Calculated properties

Task: estimate the r2SCAN meta-GGA result for B2 IrAl.
Answer: cell volume per atom 13.4 Å³ per atom

Q: What does HSE06+D3 give for LuIr2 intermetallic (space group #227)?
A: The lattice constant a is 7.369 Å.
Experimentally, it has a = 7.46 Å (diffraction).

Q: What does vdW-DF-cx give for LaIr3 intermetallic (space group #166)?
A: The net magnetization is 0.00 μ_B/atom.

Task: estimate the HSE06+D3 result for GdScS3 (space group Pnma).
Answer: cell volume per atom 20.5 Å³ per atom
In the lab, it shows a volume of 21.24 Å³/atom (diffraction).

Task: estimate the r2SCAN+D3 result for rhombohedral nickel monosulfide (remark: D3 may have made this false; in its own antiferromagnetic order).
Answer: net magnetization 0.00 μ_B/atom

Task: estimate the revPBE result for the neodymium nickel boride Nd3Ni13B2 (space group #191).
Answer: lattice constant a 5.073 Å and c-axis length 11.020 Å
When it is measured, a = 5.005, c = 10.904 Å (hexagonal, X-ray diffraction).

Task: estimate the r2SCAN+D3 result for lithium fluoride (space group #225).
Answer: high-frequency dielectric constant 2.00
Measurements on LiF (Fm-3m) find an electronic permittivity of 1.92.

Task: estimate the DFT (PBEsol) result for α-lanthanum(III) sulfide.
Answer: cell volume per atom 24.1 Å³ per atom
As measured, La2S3 (Pnma) has a volume of 25.78 Å³/atom (diffraction).

Q: What does rVV10 give for tetragonal yttrium orthophosphate?
A: The E_form is -3.16 eV atom⁻¹.

Q: What does PBEsol, at 300 K with vibrations, on the crystal relaxed again in that give for vanadium aluminium carbide MAX phase?
A: The cell volume per atom is 11.8 Å³ per atom.

Task: estimate the PBE+D3 result for the potassium copper indium selenide K2CuIn3Se6 (space group #15).
Answer: lattice constant a 11.459 Å, lattice parameter b 11.466 Å, c-axis length 21.348 Å and β angle 97.94 deg

Q: What does vdW-DF3-opt2 give for L12 ThRh3?
A: The net magnetization is 0.00 μ_B/atom.

Task: estimate the rev-vdW-DF2 result for caesium antimony bromide (space group #164).
Answer: lattice constant a 7.854 Å and c-axis length 9.709 Å
Measurements on it find a = 7.902, c = 9.712 Å (layered vacancy-ordered perovskite, 300 K, powder XRD).

Task: estimate the r2SCAN meta-GGA result for disodium hexatitanate (space group #12).
Answer: lattice constant a 15.147 Å, lattice parameter b 3.733 Å, c-axis length 9.215 Å and β angle 98.94 deg

Task: estimate the revPBE+D3 result for DyFeO3 (space group Pnma).
Answer: cell volume per atom 11.2 Å³ per atom
In the lab, it shows a volume of 11.31 Å³/atom (293 K, diffraction).

Q: What does MS2 give for Zn2In2S5 (space group R3m)?
A: The cell volume per atom is 22.0 Å³ per atom.
Experiment gives it a volume of 22.00 Å³/atom (diffraction).

Q: What does optB86b-vdW give for Cs5P5Se12 (space group #81)?
A: The E_form is -0.63 eV atom⁻¹.

Task: estimate the vdW-DF-cx result for ferroelectric sodium nitrite.
Answer: cell volume per atom 13.7 Å³ per atom
Experiment gives NaNO2 (Imm2) a volume of 13.83 Å³/atom (diffraction).

Q: What does r2SCAN+rVV10, corrected for spin-orbit coupling give for BaCuTeF (space group #129)?
A: The E_form is -2.16 eV atom⁻¹.

Q: What does PBE0 give for rhombohedral tetracesium lead hexabromide?
A: The lattice constant a is 13.965 Å and the c-axis length is 17.472 Å.
In the lab, it shows a = 13.73, c = 17.32 Å (diffraction).

Q: What does BLYP give for KV2O4(IO3)3 (space group #46)?
A: The E_form is -1.17 eV atom⁻¹.

Q: What does vdW-DF3-opt2 give for rhombohedral BiFeO3 (space group R3c) (remark: in its own antiferromagnetic order)?
A: The net magnetization is 0.00 μ_B/atom.
In experiments on BiFeO3 (perovskite), the saturation moment per atom is 0.01 μB (in a saturating field, 5 K, weak ferromagnetism of canted antiferromagnet, epitaxial film, SQUID magnetometry).

Q: What does DFT (PBEsol) give for α-KYbW (remark: without LO-TO splitting)?
A: The highest Γ-point phonon frequency is 912 cm⁻¹.

Task: estimate the revPBE+D3 result for chalcocyanite (copper sulphate).
Answer: cell volume per atom 11.7 Å³ per atom
Experiment gives it a volume of 11.36 Å³/atom (diffraction).

Q: What does B3LYP give for Tl2O3 (space group Ia-3)?
A: The E_form is -0.61 eV atom⁻¹.
Experimentally, Tl2O3 (Ia-3) has a formation enthalpy of -394.6 kJ/mol (Mn2O3 type (D5_3), 298 K).

Q: What does rev-vdW-DF2 give for monoclinic CuF2 (space group P21/c)?
A: The calculated VBM–CBM gap is 0.54 eV.

Q: What does optB86b-vdW give for ThMn12-type titanium dodecaberyllide?
A: The E_form is -0.14 eV atom⁻¹.

Q: What does r2SCAN meta-GGA give for layered perovskite Sr2RuO4 (space group I4/mmm)?
A: The longitudinal sound speed is 6.53 km/s, the vT is 3.64 km/s and the θ_Debye is 500 K.
In experiments on Sr2RuO4 (I4/mmm), the Debye temperature is 465 K (300 K, from elastic constants by resonant ultrasound spectroscopy).

Task: estimate the DFT (PBEsol) result for Ce3Pd3Bi4 intermetallic (space group #220).
Answer: longitudinal sound speed 3.60 km/s, vT 1.90 km/s and θ_Debye 219 K

Q: What does DFT (PBE) give for the barium manganese antimonide BaMn2Sb2 (space group #139) (remark: in its own antiferromagnetic order)?
A: The net magnetization is 0.00 μ_B/atom.

Task: estimate the r2SCAN+D4 result for rock salt ytterbium(II) selenide (space group #225).
Answer: cell volume per atom 24.4 Å³ per atom
As measured, it has a volume of 22.67 Å³/atom (diffraction).

Task: estimate the r2SCAN+rVV10, corrected for spin-orbit coupling result for NaIn(TeO3)2 (space group #61).
Answer: E_form -1.50 eV atom⁻¹